Within DFT (PBE), Ni4SiGe3 (space group Pm) (+3% biaxial strain in the (100) plane) is found to have a volume of 13.9 Å³/atom.
Al4Sb3P (space group P-43m) (+2% uniaxial strain along [111]) was studied in WC, where its volume equals 27.5 Å³/atom.
InAlSb2 (space group P-4m2) was studied in PET-MAD-S 1.6 (machine-learned potential), where its volume equals 32.1 Å³/atom.
ZnAl (space group Fd-3m) was studied in rSCAN, where its volume equals 15.9 Å³/atom.
alpha-quartz silicon dioxide was studied in DFT (PBE), where its volume equals 13.4 Å³/atom. When it is measured, the volume is 13.03 Å³/atom (diffraction).
NaLiTa2O4 (space group P-3m1) (+1.6% biaxial strain in the (0001) plane) was studied in PET-OMat-S (machine-learned potential), where its volume equals 10.7 Å³/atom.
KBiO2 (space group R-3m) was studied in DFT (r2SCAN), where its volume equals 17.4 Å³/atom. Experiment gives KBiO2 (C2/c) a volume of 18.92 Å³/atom (diffraction).
Within EAM (force field), TiWAl2Co2 (space group C2221) is found to have a volume of 14.7 Å³/atom.
SnOS (space group P-4m2) was studied in PBE+D3(BJ), where its volume equals 18.8 Å³/atom.
VMoN2 (space group P4/mmm) was studied in MACE-MPA-0 (machine-learned potential), where its volume equals 9.4 Å³/atom.
Within PET-OMat-S (machine-learned potential), HgMgSeTe (space group Pmm2) is found to have a volume of 32.1 Å³/atom.
Within MACE-MPA-0 (machine-learned potential), cubic lutetium dihydride is found to have a volume of 10.5 Å³/atom. Experimentally, it has a volume of 10.62 Å³/atom (diffraction).
Within PET-MAD-S 1.6 (machine-learned potential), In4Al2As5Sb (space group Cm) is found to have a volume of 27.5 Å³/atom.
cuprite-type argentous oxide was studied in DFT (r2SCAN), where its volume equals 17.9 Å³/atom. In the lab, it shows a volume of 17.50 Å³/atom (diffraction).
Within DFT (LDA), MoCu (space group P-6m2) is found to have a volume of 13.4 Å³/atom.
Within DFT (PBE), GaIn3O6 (space group Cm) is found to have a volume of 13.3 Å³/atom.
CrMnB8 (space group P2/m) was studied in DFT (PBEsol), where its volume equals 7.2 Å³/atom.
cubic perovskite strontium tin oxide (at 7.5 GPa) was studied in DFT (PBE), where its volume equals 13.3 Å³/atom. In the lab, SrSnO3 (Pnma) at ambient pressure shows a volume of 13.13 Å³/atom (diffraction).
Within PET-OMat-S (machine-learned potential), Mn3GaN (manganese gallium nitride) (space group Pm-3m) (+0.8% biaxial strain in the (001) plane) is found to have a volume of 10.9 Å³/atom. In the lab, unstrained Mn3GaN (Pm-3m) shows a volume of 11.85 Å³/atom (diffraction).
Ta2O5 (tantalum(V) oxide) (space group Pmmn) (+0.75% biaxial strain in the (100) plane) was studied in SevenNet-0+D3(BJ) (machine-learned potential), where its volume equals 14.1 Å³/atom. In experiments on unstrained Ta2O5 (Pmmm), the volume is 12.73 Å³/atom (diffraction).
Tm5Ni6In11 (space group Cmmm) was studied in DFT (PBE), where its volume equals 20.4 Å³/atom.
Within MACE-MPA-0 (machine-learned potential), CrGa4 (space group Im-3m) is found to have a volume of 18.4 Å³/atom.
tetragonal titanium dihydride (+1% biaxial strain in the (110) plane) was studied in revPBE, where its volume equals 7.3 Å³/atom. Experimentally, unstrained TiH2 (I4/mmm) has a volume of 7.25 Å³/atom (diffraction).
Au6GaAlH12 (space group R-3m) was studied in rev-vdW-DF2, where its volume equals 14.1 Å³/atom.